First-principles data

r2SCAN+D3(BJ) predicts that an Al_{V} center (4-fold site) in beta-V2O5 (P21/m, No. 11) (1/8 substitution) has a lattice constant a of 6.223 Å, a lattice parameter b of 3.544 Å, a cell length c of 7.088 Å, an average nearest-neighbor distance at the 4-coordinate dopant site of 1.843 Å and a change in cell volume per atom of -0.461 %.

DFT (r2SCAN) gives Mg substituting for Ca in SrCaAuN (P21/m) (1 in 8) a lattice constant a of 3.672 Å, a lattice parameter b of 4.872 Å, a cell length c of 9.740 Å, an average nearest-neighbor distance at the 4-coordinate dopant site of 2.278 Å and a change in cell volume per atom of -1.321 %.

DFT (r2SCAN) gives α-GaBr2 a lattice constant a of 7.635 Å, a lattice parameter b of 10.04 Å, a cell length c of 10.19 Å, a ρ_calc of 3.902 g/cm^3, a mean nearest-neighbor separation of 2.466 Å and a separation of the closest pair of atoms of 2.342 Å. In experiments on GaBr2 (phase not stated), the density is 3.471 g/cm³.

DFT (PBEsol) predicts that Y3Fe2B2N3 (I4/mmm, No. 139) has a lattice constant a of 3.412 Å, a cell length c of 20.28 Å, a ρ_calc of 6.217 g/cm^3, a mean nearest-neighbor separation of 1.976 Å and a separation of the closest pair of atoms of 1.486 Å.

DFT (r2SCAN) gives Si substituting for Ga in Ni3Ga2Al (P-3m1) (1 in 12) a lattice constant a of 4.052 Å, a cell length c of 4.974 Å, an average nearest-neighbor distance at the 8-coordinate dopant site of 2.384 Å and a change in cell volume per atom of -0.495 %.

DFT (PBEsol) gives Zn substituting for Ti in TiAl2 (I41/amd) (1 in 8) a lattice constant a of 3.935 Å, a cell length c of 24.16 Å, an average nearest-neighbor distance at the 12-coordinate dopant site of 2.814 Å and a change in cell volume per atom of 0.212 %.

DFT (r2SCAN) gives a Co_{Ga} center in CaGaAlS4 (C2/c, No. 15) (1/6 substitution) a lattice constant a of 7.528 Å, a lattice parameter b of 11.30 Å, a cell length c of 7.482 Å, an average nearest-neighbor distance at the 4-coordinate dopant site of 2.257 Å and a change in cell volume per atom of -0.213 %.

DFT (r2SCAN) predicts that Pd substituting for Ni (site 1 of 4) in NbNi9Si2 (P4/mmm) (1 in 36) has a lattice constant a of 3.564 Å, a cell length c of 10.46 Å, an average nearest-neighbor distance at the 12-coordinate dopant site of 2.592 Å and a change in cell volume per atom of 0.987 %.

hybrid DFT (HSE06) gives S substituting for Te (site 4 of 5) in Sn3Ge4Se2Te5 (Cm) (6.67% S) a lattice constant a of 7.791 Å, a lattice parameter b of 4.219 Å, a cell length c of 24.40 Å, an average nearest-neighbor distance at the 6-coordinate dopant site of 3.009 Å and a change in cell volume per atom of -0.665 %.

DFT (r2SCAN) gives a Sb_{Pt} center in Tl2PtCl4Br2 (I4/mmm, No. 139) (1/4 substitution) a lattice constant a of 7.102 Å, a cell length c of 10.14 Å, an average nearest-neighbor distance at the 6-coordinate dopant site of 2.569 Å and a change in cell volume per atom of 1.685 %.

DFT (PBEsol) predicts that MnCo2Zn (Fm-3m, No. 225) has a lattice constant a of 5.601 Å, a ρ_calc of 9.003 g/cm^3, a mean nearest-neighbor separation of 2.425 Å and a mean nearest-neighbour (NN) distance of zinc for a coordination number of 8 of 2.425 Å.

DFT (PBEsol) predicts that CeMn2Si2 (I4/mmm, No. 139) has a lattice constant a of 3.896 Å, a cell length c of 10.25 Å, a ρ_calc of 6.537 g/cm^3, a mean nearest-neighbor separation of 2.483 Å and a mean nearest-neighbour (NN) distance of cerium for a coordination number of 16 of 3.122 Å. Experiment gives it a = 4.009 Å (X-ray diffraction).